Calculations on GdCoC4 [Cmmm, no. 65] with r²SCAN yield a cell volume per atom of 11.7 Å³/atom.
With r²SCAN, we obtain for NpIrPtGaSi [P4/nmm, no. 129] a cell volume per atom of 17.8 Å³/atom.
With r2SCAN+rVV10, we obtain for CrPS4 [C2/m, no. 12] a cell volume per atom of 20.2 Å³/atom. When CrPS4 (C2) is measured, the volume is 20.16 Å³/atom (diffraction).
Calculations on Rb2SiAs2 [Ibam, no. 72] with HSEsol yield a cell volume per atom of 31.4 Å³/atom.
Calculations on LiNiCo3S4 [P-42m] with r²SCAN yield a cell volume per atom of 17.0 Å³/atom.
With GGA-PBE, we obtain for Mn2PdPt [I4/mmm, no. 139] a cell volume per atom of 14.6 Å³/atom.
Calculations on Rb2VO2(AsO4) [C2, no. 5] with r²SCAN yield a cell volume per atom of 18.2 Å³/atom.
Calculations on MnThBr6 [R3, no. 146] with r²SCAN yield a cell volume per atom of 35.4 Å³/atom.
With r2SCAN+D4, we obtain for TaTeSe [C2/m, no. 12] a cell volume per atom of 24.7 Å³/atom.
Calculations on α-Sr (spin-restricted) with r²SCAN yield a cell volume per atom of 56.7 Å³/atom. Measurements on Sr (Fm-3m) find a volume of 56.32 Å³/atom (diffraction).
With r2SCAN+rVV10, we obtain for CoMoTeO6 [P2_12_12, no. 18] a cell volume per atom of 12.9 Å³/atom. As measured, CoMoTeO6 (P21212) has a volume of 13.10 Å³/atom (diffraction).
With GGA-PBE, we obtain for LuBiBr6 [R3] a cell volume per atom of 41.5 Å³/atom.
Calculations on Tl3MnFeSe4 [P1, no. 1] with r²SCAN yield a cell volume per atom of 29.8 Å³/atom.
With r²SCAN, we obtain for Th3CoNi2Al3 [P-62m, no. 189] a cell volume per atom of 19.2 Å³/atom.
Calculations on CdBeBr4 [P-42c, no. 112] with HSE yield a cell volume per atom of 31.9 Å³/atom.
Calculations on Cs3W5S10F3 [C2, no. 5] with r2SCAN+rVV10 yield a cell volume per atom of 21.2 Å³/atom.
With GGA-PBE, we obtain for YTe [P6_3/mmc, no. 194] a cell volume per atom of 29.4 Å³/atom. Experimentally, YTe (Fm-3m) has a volume of 28.57 Å³/atom (diffraction).
Calculations on FeGa [P4/mmm, no. 123] with r²SCAN yield a cell volume per atom of 13.0 Å³/atom. In experiments on FeGa (R-3m), the volume is 13.33 Å³/atom (diffraction).
Calculations on LaAuGa [P-62m, no. 189] (spin-restricted) with r²SCAN yield a cell volume per atom of 23.2 Å³/atom.
Calculations on LaInSe2 [Amm2, no. 38] with HSEsol yield a cell volume per atom of 25.5 Å³/atom.
With r2SCAN+rVV10, we obtain for CsAuO [Pnma, no. 62] a cell volume per atom of 28.5 Å³/atom. In experiments on CsAuO (I4/mmm), the volume is 26.54 Å³/atom (diffraction).
Calculations on KBa3Sn3Cl13 [P3, no. 143] with HSEsol yield a cell volume per atom of 32.0 Å³/atom.
Calculations on Ba2WCu2P4 [P4_2/nnm, no. 134] with r²SCAN yield a cell volume per atom of 22.3 Å³/atom.
With HSE, we obtain for layered perovskite LiLaTiO4 a cell volume per atom of 12.2 Å³/atom. Measurements on LiLaTiO4 (P4/nmm) find a volume of 12.28 Å³/atom (diffraction).
With r²SCAN, we obtain for ordered Rb0.5Na0.5CdBi [Amm2, no. 38] a cell volume per atom of 34.5 Å³/atom.
Calculations on TaNF [C2/m, no. 12] with r²SCAN yield a cell volume per atom of 14.0 Å³/atom.
Calculations on Ca2PbF6 [P-6, no. 174] with HSE yield a cell volume per atom of 13.4 Å³/atom.
With r²SCAN, we obtain for Ti2Cr2AlC3 MAX phase a cell volume per atom of 10.9 Å³/atom.
Calculations on AgBi3Te4Br2 [C2/m] with r2SCAN+rVV10 yield a cell volume per atom of 33.4 Å³/atom.
Calculations on Li4Cr3Mo5O16 [Cm] with r2SCAN+U yield a cell volume per atom of 10.7 Å³/atom.
With r2SCAN+rVV10, we obtain for ZnIn2S4 [P-3m1, no. 164] a cell volume per atom of 23.1 Å³/atom. In the lab, ZnIn2S4 (R3m) shows a volume of 22.65 Å³/atom (diffraction).
Calculations on CuFeF6 [P2_1/c, no. 14] with r2SCAN+U yield a cell volume per atom of 12.2 Å³/atom.